* WC-type NbN: DFT (LDA) (remark: doubtful) intraband plasma frequency ω<sub>p</sub> (E ∥ c) 1.597 eV; vs expt.: NbN (Fm-3m): plasma energy = 9.15 eV (film, Drude-Lorentz fit to a published dielectric function)